Computed values

## orthorhombic bismuth oxysulfide in Pnnm
r2SCAN+rVV10 results
ΔH_f: -1.11 eV/atom

## cubic W7Zr in Im-3m
r2SCAN meta-GGA results
ΔH_f: 0.05 eV/atom

## monoclinic CdAg2SiSeS3 in Cm
HSE06 hybrid DFT results
ΔH_f: -0.54 eV/atom

## monoclinic Mg3Ba2H10 in C2/m
r2SCAN+rVV10 results
ΔH_f: -0.49 eV/atom

## hexagonal vanadium disilicide
r2SCAN meta-GGA results
ΔH_f: -0.47 eV/atom
experiment: formation enthalpy -112 kJ/mol (give or take 0.021, by high-temperature calorimetry)

## tetragonal ZnHgMg2S4 in I-42m
r2SCAN+rVV10 results
ΔH_f: -1.11 eV/atom

## hexagonal Co3Si in P63/mmc
r2SCAN meta-GGA results
ΔH_f: -0.14 eV/atom

## tetragonal CdHf in P4/nmm
optB86b-vdW results
ΔH_f: -0.10 eV/atom

## tetragonal PtLaCa in P4/mmm
r2SCAN meta-GGA results
ΔH_f: -0.88 eV/atom

## orthorhombic SnInZr in Cmcm
r2SCAN meta-GGA results
ΔH_f: -0.42 eV/atom

## AgCd2AlSe4 in I-42m
r2SCAN meta-GGA results
ΔH_f: -0.75 eV/atom

## orthorhombic NiBaH4 in Cmcm
r2SCAN meta-GGA results
ΔH_f: -0.39 eV/atom

## tetragonal MoTi2Ge2 in P4/mbm
r2SCAN meta-GGA results
ΔH_f: -0.59 eV/atom

## trigonal SnBaTeO6 in P312
r2SCAN meta-GGA results
ΔH_f: -1.96 eV/atom

## Ge3C6O6N2H14 in P21212
HSE06+D3 results
ΔH_f: -0.65 eV/atom

## HfFe3B2 in P6/mmm
r2SCAN meta-GGA results
ΔH_f: -0.32 eV/atom

## trigonal Ba2H3I in P-3m1
r2SCAN+rVV10 results
ΔH_f: -1.08 eV/atom

## chalcopyrite-type CuPN2
HSE06 hybrid DFT results
ΔH_f: -0.26 eV/atom

## rhombohedral CuCo4Ti3 in R-3m
DFT (PBEsol) results
ΔH_f: -0.35 eV/atom

## tetragonal Ni5Fe7 in P4/mmm
r2SCAN meta-GGA results
ΔH_f: -0.08 eV/atom

## tetragonal SrC2 in I4/mmm
r2SCAN meta-GGA results
ΔH_f: -0.14 eV/atom
experiment: formation enthalpy -84.5 kJ/mol, or -0.292 eV/atom (tetragonal, 298 K)

## KC4H4O5N2SF·H2O in P-1
HSE06+D3 results
ΔH_f: -0.94 eV/atom

## tetragonal Co8Fe in I4/mmm
r2SCAN meta-GGA results
ΔH_f: -0.05 eV/atom

## orthorhombic Al2BeSiN4 in Pmn21
r2SCAN meta-GGA results
ΔH_f: -1.49 eV/atom